Simulation summary

TiGeSi (P2/c), (001) surface, 8.6 Å film by PBEsol → WF 4.0 eV
CuPt-ordered Ga2PAs, (11-20) surface, 3.9 Å film by LDA → E_vac − E_CBM 4.0 eV
Na3LiI4 (P-43m), point defect Mg_Li, 1 in 4 by PBEsol (remark: doubtful: the moment doesn't fit the electron count, so bands are partly filled on this k-mesh) → cell spin magnetic moment 0.750 μB, maximum site-projected spin moment 0.212 μB
monoclinic ZrO2, (010) surface, 5.2 Å film by LDA → computed bandgap energy 2.2 eV [measured: bulk ZrO2 (P21/c): band gap = 5.5 eV]
InGaS2 (R3m), sheet, 1 layer by PBE+D3(BJ) (remark: doubtful) → E_vac − E_CBM 4.5 eV
Ca6N2AsP (Pmn2_1) by PBEsol → formation energy from the elements -1.2 eV atom⁻¹
WMoSi4 (C2/m), (100) surface, 15.7 Å film by PBEsol → ⟨dNN⟩ 2.560 Å, slab thickness between the outermost nuclei 14.16 Å, minimum interatomic distance 2.512 Å
GaAlN2, (100) film, about 10 Å thick ({11-20} on the underlying hexagonal axes) by PBE+D3 → ionization potential (IP) 5.9 eV
NbMoSe4 (P-6m2) by LDA (remark: doubtful) → density of states N(E) averaged over approximately EF ± 0.4 eV 0.382 states/eV per atom
MnS (R-3m) by PBEsol → lattice parameter a 3.575 Å, length of lattice vector c 8.654 Å
IrPdGe (P4/nmm), point defect Al_Ge, 1 in 8 by PBEsol → density of states N(E) averaged over approximately EF ± 0.4 eV 0.719 states/eV per atom
In4P2AsSb (P-42m), point defect Si_Sb, 1 in 4 by PET-OMat-S (machine-learned potential) → energy of substitution 0.9 eV
GeSiC (Imm2) by PET-OMat-S (machine-learned potential) → formation energy from the elements 0.4 eV atom⁻¹
FeNiB2 (P2_1/m), (010) surface, 7.5 Å film by rev-vdW-DF2 (remark: doubtful) → E_vac − E_CBM 5.5 eV
CsI (Fm-3m), (001) surface, 7.8 Å film by LDA (VWN) (remark: doubtful: it includes the strain energy of another functional's geometry) → surface formation energy 0.1 J/m²
Sn3GeO8 (Pmmm), point defect V_O⁰ (site 1 of 4), 24-atom cell, from the pure elements by LAK (remark: doubtful: it includes the strain energy of another functional's geometry) → ΔEf 4.7 eV